Task: estimate the DFT-PBE result for TiC (P3m1).
Answer: V/N 11.4 A^3/atom
In experiments on TiC (Fm-3m), the volume is 10.13 Å³/atom (diffraction).

Q: What does HSE06@PBE give for NaP$_{2}$BiSe$_{6}$ (P2$_{1}$, monoclinic) ((001) in-plane biaxial strain of +1%, no out-of-plane cell relaxation)?
A: The computed min. direct gap is 2.607 eV.

Q: What does vdW-DF2 give for LiCaAlF6 (P-31m) (remark: doubtful: it includes the strain energy of another functional's geometry)?
A: The energy relative to the P$\bar{3}$1c ordering is 327.6 meV per atom.

Task: estimate the SevenNet-0 (machine-learned potential) result for ZrGe$_{2}$Si$_{3}$N$_{8}$ (C2, monoclinic).
Answer: V/N 11.3 A^3/atom

Q: What does PET-MAD-S 1.6 (machine-learned potential) give for Cd$_{2}$ZnMg$_{3}$S$_{3}$Se$_{3}$ (Cm, monoclinic) (+1.5% strain applied along the [010] axis)?
A: The V/N is 24.8 A^3/atom.

Task: estimate the DFT-PBEsol result for manganese disulphide (Pa$\bar{3}$, cubic) (ferromagnetic (111) planes stacked antiferromagnetically).
Answer: ρ 4.901 g/cc and average nearest-neighbour interatomic distance 2.258 Å
When MnS2 (hauerite (pyrite type), Pa-3) is measured, the density is 3.463 g/cm³ (natural mineral, specific gravity).

Q: What does PET-OMAD-S (machine-learned potential) give for 211 MAX phase AlNb$_{2}$C?
A: The V/N is 14.3 A^3/atom.

Q: What does PET-OMat-S (machine-learned potential) give for ZnCdMg$_{2}$O$_{4}$ (P4/mmm, tetragonal) (-2% strain applied along the [110] axis)?
A: The strain energy is 2.932 meV per atom and the stress along the uniaxial loading direction (positive for tension) is -4.277 GPa.

Task: estimate the TPSS result for TaSiC$_{2}$ (P3m1, trigonal).
Answer: average DOS within approximately ±0.4 eV of the Fermi level 0.304 states/eV per atom

Q: What does rVV10 give for SnPbGe2Se4 (Pm) (+0.75% biaxial strain in the (001) plane)?
A: The V/N is 27.7 A^3/atom.

Q: What does DFT-PBEsol give for PtRbCsCl$_{6}$ (F$\bar{4}$3m, cubic) (under 2 GPa)?
A: The lowest zone-centre optic mode frequency (negative when imaginary) is 62.88 cm-1.

Task: estimate the DFT (LDA) result for Na6MnCl8 (Fm-3m).
Answer: computed VBM–CBM gap 2.16 eV

Task: estimate the DFT-PBEsol result for InSc$_{2}$Y$_{2}$N$_{5}$ (Cm, monoclinic).
Answer: formation energy -1.51 eV/atom

Task: estimate the DFT-r2SCAN result for AlSbNP (P3m1, trigonal).
Answer: average DOS within approximately ±0.2 eV of the Fermi level 0.144 states/eV per atom

Task: estimate the MACE-MPA-0 (machine-learned potential) result for ZnHgSSe (R3m) (+2% uniaxial strain along [11-20], other dimensions held).
Answer: strain energy 2.484 meV per atom and stress along the uniaxial loading direction (positive for tension) 1.549 GPa

Task: estimate the r2SCANh result for vacancy-ordered double perovskite cesium chlorostannate (+1.2% biaxial strain parallel to (001)).
Answer: computed VBM–CBM gap 3.96 eV
In the lab, unstrained Cs2SnCl6 (vacancy-ordered double perovskite, Fm-3m) shows a band gap of 3.9 eV.

Q: What does MACE-MPA-0 (machine-learned potential) give for HfNbN2 (P3m1) (remark: doubtful: it relaxed to a cell whose proportions differ from the given one's by over 8%)?
A: The isotropic shear modulus μ (Hill approximation) is 38.65 GPa, the E$_{Hill}$ is 109.0 GPa, the elastic stiffness c11 is 269.9 GPa, the elastic stiffness c12 is 177.9 GPa, the elastic stiffness c13 is 184.2 GPa and the elastic stiffness c33 is 213.6 GPa.

Task: estimate the DFT-r2SCAN result for PbIrTh (P$\bar{6}$2m, hexagonal).
Answer: formation energy -0.74 eV/atom

Task: estimate the GW (G0W0 from PBEsol) result for ZnBaNF (P4/nmm, tetragonal).
Answer: computed VBM–CBM gap 2.40 eV

Q: What does DFT-PBE give for SnBi (Fm$\bar{3}$m, cubic)?
A: The V/N is 32.3 A^3/atom.

Q: What does DFT-PBE give for Ni$_{2}$FeTeO$_{6}$ (R3, rhombohedral) (-1% biaxial strain parallel to (0001)) (remark: not the ground state; doubtful)?
A: The average DOS within approximately ±0.2 eV of the Fermi level is 0.284 states/eV per atom, the near-E$_{F}$ spin polarization is -92.94 %, the max. atomic spin moment m$_{s}$ is 3.816 Bohr magnetons and the strain energy is 2.234 meV per atom.

Q: What does DFT-PBE give for karrooite (magnesium dititanate) (Cmcm, orthorhombic) (+2% biaxial strain parallel to (001))?
A: The computed VBM–CBM gap is 2.64 eV.
In the lab, unstrained MgTi2O5 (Cmcm) shows a band gap of 3.6 eV (298 K).

Q: What does CHGNet 0.3.0 (machine-learned potential) give for RhTbSi$_{3}$ (I4mm, tetragonal) (-1.5% biaxial strain parallel to (001))?
A: The V/N is 17.0 A^3/atom.

Q: What does HSE06@PBE give for MoSSe (P6$_{3}$mc, hexagonal)?
A: The computed min. direct gap is 2.135 eV.

Q: What does GW (G0W0 from PBE) give for scandium orthoniobate (P$\bar{4}$m2, tetragonal)?
A: The computed VBM–CBM gap is 3.04 eV.
Experimentally, ScNbO4 (monoclinic wolframite-type, P2/c) has a band gap of 4.8 eV (powder, UV-vis diffuse reflectance).

Task: estimate the DFT-PBEsol result for In2GaP3 (Imm2) (remark: without LO-TO splitting).
Answer: highest phonon wavenumber at q = 0 (without LO–TO splitting) 361 cm-1

Q: What does DFT-PBE give for ZrGeSi4N8 (I-4)?
A: The ρ is 4.173 g/cc, the average nearest-neighbour interatomic distance is 1.782 Å, the lattice parameter a is 6.801 Å, the lattice parameter c is 6.682 Å and the ⟨d$_{NN}$⟩ (Zr site, 4-fold coordination) is 2.022 Å.

Q: What does PET-OMat-S (machine-learned potential) give for CoWTa (P3m1, trigonal)?
A: The lowest zone-centre optic mode frequency (negative when imaginary) is 28.65 cm-1.

Q: What does DFT (LDA) give for ScAlN2 (C2/m) (+0.8% biaxial strain in the (010) plane)?
A: The strain energy is 2.131 meV per atom and the half-trace of the in-plane stress tensor (compression negative) is 4.339 GPa.

Q: What does DFT-PBE give for ZnMnOS (P3m1, trigonal)?
A: The isotropic shear modulus μ (Hill approximation) is 27.16 GPa, the E$_{Hill}$ is 73.56 GPa, the elastic stiffness c11 is 131.5 GPa, the elastic stiffness c12 is 69.13 GPa, the elastic stiffness c13 is 55.85 GPa and the elastic stiffness c33 is 131.8 GPa.

Q: What does DFT-PBEsol give for MoW$_{2}$Ta$_{2}$N$_{5}$ (P3m1, trigonal) (+2.4% biaxial strain parallel to (0001)) (remark: doubtful: the k-mesh, or the interpolation on it, may be too coarse)?
A: The average DOS within approximately ±0.2 eV of the Fermi level is 0.413 states/eV per atom.

Task: estimate the PW91 result for CuPt-type AgPt.
Answer: average DOS within approximately ±0.2 eV of the Fermi level 0.399 states/eV per atom and Fermi velocity averaged over the Fermi surface 8.499 10⁵ m/s